Computed values

Mg2CoAl (space group P6_3/mmc), at the lattice parameters of Mg2PtAl by HISS => density of states within about 0.2 eV of the Fermi level 0.556 states/eV per atom, shear modulus (Hill average) 23.54 GPa, Young's modulus (Hill average) 61.84 GPa, elastic constant C11 92.98 GPa, elastic constant C12 53.10 GPa, elastic constant C13 42.33 GPa
YScCu2O4 (space group P-3m1), -3.6% biaxial strain in the (0001) plane by DFT-PBEsol (remark: doubtful) => hole mass (harmonic mean over directions) 1.476 m_e
NbI5 (space group P-1), at 4 GPa by PET-OMat-S+D3(BJ) (machine-learned potential) => volume 31.4 Å³/atom [observed: NbI5 (P-1) at ambient pressure: volume = 37.95 Å³/atom (diffraction)]
IrCuN4 (space group Cmmm) by HISS => density of states within about 0.2 eV of the Fermi level 0.372 states/eV per atom
Rb2AgCrI6 (space group P-3m1), spin-unpolarized by DFT-r2SCAN => energy relative to the ferromagnetic start 2939 meV per Cr atom
TiMoCo6 (space group P4/mmm), P4/mmm chemical order, 33% hetero-pairs by EAM (force field) => volume 12.5 Å³/atom
TaFe2P2 (space group P-3m1) by DFT-HSE06 (remark: doubtful: it includes the strain energy of another functional's geometry) => formation energy -0.11 eV/atom
WCo3 (space group Pm-3n) by r2SCAN+SOC => density of states within about 0.2 eV of the Fermi level 0.741 states/eV per atom, largest spin moment on one atom 1.144 μB, largest orbital moment on one atom, in size 0.093 μB
Cs2CdF4 (space group I4/mmm) by DFT-HSE06 => shear modulus (Hill average) 14.23 GPa, Young's modulus (Hill average) 37.40 GPa, elastic constant C11 63.35 GPa, elastic constant C12 19.20 GPa, elastic constant C13 20.97 GPa, elastic constant C33 53.56 GPa
ZnK2CdF6 (space group P4/mmm), at 3 GPa by B1WC => computed band gap 4.77 eV
C4H5N2O3P (space group P2_1/c), at 3 GPa by M05-2X => computed band gap 6.81 eV
Mo2Ni (space group I4/mcm) by SOGGA => density of states within about 0.2 eV of the Fermi level 1.037 states/eV per atom
rhombohedral BiFeO3 by r2SCAN+rVV10 => electron effective mass 3.43 m_e
LiSmPd2P2 (space group P-3m1), ε_[1-100] = +1.2%, uniaxial by DFT-PBEsol => mean transverse strain -0.429 %
LaYbH2O4 (space group Pm), -1.6% biaxial strain in the (100) plane by r2SCAN+rVV10 (remark: 4f levels left out) => computed smallest direct gap 4.422 eV
Nb5W4Co (space group P4/mmm) by N12 (remark: not the ground state; doubtful) => density of states within about 0.2 eV of the Fermi level 0.808 states/eV per atom
Ni3InSnS2 (space group R-3m), (0001) in-plane biaxial strain of -0.75% by DFT-PBEsol => volume 15.4 Å³/atom
LuYAl6 (space group P4/mmm) by PET-OMAD-S (machine-learned potential) (remark: without LO-TO splitting) => highest zone-center phonon 287 cm-1
MnAl2TiO6 (space group R3), -0.5% biaxial strain in the (0001) plane by DFT-r2SCAN (remark: not the ground state) => volume 9.4 Å³/atom
InGa7Te2Se6 (space group P3m1), at 2 GPa by r2SCAN+D3(BJ) => change in volume -5.566 %
Sn2As2Se5 (space group P3m1) by r2SCAN+rVV10 => density 5.826 g/cm³, mean distance to the nearest neighbour 2.747 Å
Co4NiPd3 (space group R-3m) by PET-OMat-S (machine-learned potential) => volume 12.7 Å³/atom
La2Ir3CuTl4 (space group P-4m2) by PET-OMat-S (machine-learned potential) => formation energy -0.07 eV/atom
Rh2Au (space group P-3m1) by r2SCAN-L => volume 15.4 Å³/atom